Simulation summary

| formula | symmetry | case | theory | result | experiment |
|---|---|---|---|---|---|
| In2Sc3P4N | Cm | - | HSE12s | density of states within about 0.4 eV of the Fermi level 0.119 states/eV per atom | - |
| Cu1 Sc1 Y1 | P4/nmm | - | r2SCAN | volume 23 Å³ per atom | - |
| VNb2 | I4/mmm | - | r2SCAN | lowest optical phonon at the zone centre (negative if imaginary) 168.3 cm⁻¹ | - |
| F5 Fr2 Nb1 O1 | I4mm | - | PET-MAD-S 1.6 (machine-learned potential) | volume 24 Å³ per atom | - |
| H2 Hf1 Se1 | R3m | - | PBEsol | density 9.202 g/cm³; mean distance to the nearest neighbour 2.161 Å; lattice constant a 3.452 Å; lattice constant c 13.61 Å; mean distance from the Se site to its 14 nearest neighbours 2.850 Å | - |
| Bi2 Ge1 Te4 | R-3m | - | r2SCAN+rVV10 | volume 32 Å³ per atom | volume = 29.61 Å³/atom (diffraction) |
| C4 Hf2 Nb1 V1 | Pmmm | - | MACE-MPA-0 (machine-learned potential) | lowest optical phonon at the zone centre (negative if imaginary) 95.72 cm⁻¹ | - |
| Bi1 Sb1 Sc2 | P63/mmc | at 1 GPa | r2SCAN | lowest optical phonon at the zone centre (negative if imaginary) 59.01 cm⁻¹ | - |